Ba2Pb5Te2 (space group P4/nmm, #129); r²SCAN; hyperbolic bandwidth: 0.48 eV; chroma: 2; lightness L*: 77; colour coordinate a*: -2; b* component in CIE L*a*b* color space: 0.0; minimum ħω_p over polarizations: 0.17 eV
Ag2CuTaTe4 (space group P-42m, #111), (1 0 0) face; r²SCAN (remark: may be polar); surface energy per unit area: 0.41 J m-2
ordered Mg0.5Zn0.5Sc3Ti4N8 (space group P222, #16), (0 0 1) face; r²SCAN; surface energy per unit area: 1.36 J m-2
PbSnS2 (space group P21/c), temperature: 600, bands: hse06, carriers: electrons, doping: 19; r2SCAN's bands fitted to HSE06's (with spin-orbit coupling); HSE06+SOC band gap of the bands used: 1.20 eV
HgLiS4Ta (space group I-4, #82); r2SCAN+rVV10; total magnetic moment per atom: 0.00 μ_B/atom
Cu2Se (space group Pca21); r2SCAN+rVV10; E_form: -0.12 eV/atom; vs measured: Cu2Se (P21/c): formation enthalpy = -65.7 kJ/mol (powder, 298.15 K, EMF)
Ge2Ru2Y (space group I4/mmm, #139); r²SCAN; crystallographic density Dx: 8.21 g/cm³; decomposition energy (negative if stable): -91 meV atom⁻¹; E_coh per atom: 5.60 eV/atom; N(EF): 0.44 per eV per atom
MgN2Sc (space group R-3m, #166); r²SCAN; modulus of rigidity: 87 GPa; elastic modulus: 223 GPa
ordered Sb2Te0.5Se2.5 (space group P2_1, #4); r2SCAN+rVV10; E_form: -0.24 eV/atom
Bi2HgSe2S2 (space group R-3m), (0001) surface; r2SCAN+D4; E_vac − E_VBM: 5.97 eV
AlCo2La2 (space group C2/c, #15); r²SCAN; maximum on-site magnetic moment: 1.08 μB; μ0M: 0.00 T; abs(P(EF)): 0.00 %; ferromagnetic stabilization energy relative to the lowest competing magnetic order: -10.4 meV per magnetic atom
Al2BeO9Ta2 (space group R-3c, #167); HSE; E_form: -2.96 eV/atom